formula & space group & case & experiment & functional & remark & computed bandgap energy [eV] \\
\hline
GaBN2 & P-6m2 & - & - & QSGW & - & 3.7 \\
BiGa2FeO6 & R3 & on the lattice of BiIn2FeO6 & - & r2SCAN & doubtful: two programs disagree under PBEsol & 1.3 \\
trigonal Ti$_2$Co$_4$Al$_3$ & No. 164 & - & - & HSEsol & - & 0.0 \\
tetragonal Y$_2$OsPt$_3$Si$_4$ & No. 115 & (001) biaxial strain, ε = +2.4% & - & HSE06 & - & 0.0 \\
triclinic C$_{14}$H$_{16}$Cu$_2$N$_8$S$_4$ & No. 2 & under 0.5 GPa pressure & - & HSE06+D3(BJ) & - & 2.2 \\
TlCu2InCl6 & R-3 & -0.75% uniaxial strain along [11-20] & - & evGW0@PBEsol & - & 3.3 \\
monoclinic In$_3$GaAl$_2$As$_5$P & No. 8 & - & - & PBEsol0 & - & 1.8 \\
MgCdY6Al4 & P4/mmm & - & - & r2SCAN & - & 0.0 \\
hexagonal Mn$_3$Ge & No. 194 & - & Mn3Ge (phase not stated): band gap = 0 eV (a metal, no gap) & HSE06 & - & 0.0 \\
tetragonal EuPd$_2$Si$_2$ & No. 129 & - & - & HSE06 & - & 0.0 \\
MoPt2-type VPt$_2$ & - & - & - & BEEF-vdW & - & 0.0 \\
Ga2CO & R-3m & - & - & optB88-vdW & - & 0.0 \\
Mg2PdAl & P63/mmc & - & - & AM05 & - & 0.0 \\
trigonal SrZrTeO$_6$ & No. 149 & - & - & GW (G₀W₀@LDA) & - & 5.0 \\
monoclinic C$_{10}$H$_{10}$O$_2$S$_2$ & No. 15 & (010) biaxial strain, ε = -0.75% & - & DD-r2SCANH & - & 6.3 \\
orthorhombic TaWCo$_3$Ni$_3$ & No. 38 & - & - & HSE06 & - & 0.0 \\
TaWO5 & C2/c & - & - & HISS & - & 0.0 \\
rhombohedral Zn$_3$In$_2$Se$_6$ & No. 146 & - & - & PBEsol+D3(BJ) & - & 0.8 \\
C10H12N2 & P21/c & at 0.5 GPa & - & GW (G₀W₀@r2SCAN) & - & 6.4 \\
orthorhombic YLu$_2$NbO$_7$ & No. 63 & - & - & r2SCANh & - & 4.0 \\
triclinic Sc$_2$HfZr$_3$Al$_6$ & No. 1 & - & - & HSE06 & - & 0.0 \\
monoclinic C$_4$MnNS$_5$ & No. 15 & - & - & HSE12s & - & 1.9 \\
monoclinic Nb$_4$Ir$_3$Pt & No. 10 & under 2.5 GPa pressure & - & r2SCAN & - & 0.0 \\
rhombohedral Ca$_2$MgRhO$_6$ & No. 148 & at the lattice parameters of Sr$_2$MgRhO$_6$ & - & PBEsol+DMFT & - & 0.0 \\
tetragonal Ba$_4$Hf$_3$SnO$_{12}$ & No. 123 & - & - & HSE06 & - & 4.4 \\
monoclinic Ag$_6$Ge$_2$O$_7$ & No. 4 & uniaxially strained by +2% along [001], zero transverse strain & - & LDA & - & 0.0 \\
tetragonal In$_4$GeTe$_3$ & No. 139 & - & - & HSE06 & - & 0.0 \\
triclinic C$_4$H$_6$N$_4$O$_3$S$_2$ & No. 2 & under 1 GPa pressure & - & HSE06+D3 & - & 4.4 \\
BaAl2ZrO6 & I-42m & - & - & PBEsol & - & 3.0 \\
orthorhombic Gd$_3$Fe$_3$AlGa$_2$ & No. 38 & - & - & PBEsol & doubtful & 0.0 \\
orthorhombic Mg$_2$PN$_3$ & No. 36 & -0.75% [001] uniaxial strain & unstrained Mg2PN3 (Cmc21): band gap = 5.0 eV (powder, diffuse reflectance) & HSE06 & - & 5.1 \\
hexagonal TiMo$_2$ & No. 194 & - & - & rev-vdW-DF2 & - & 0.0 \\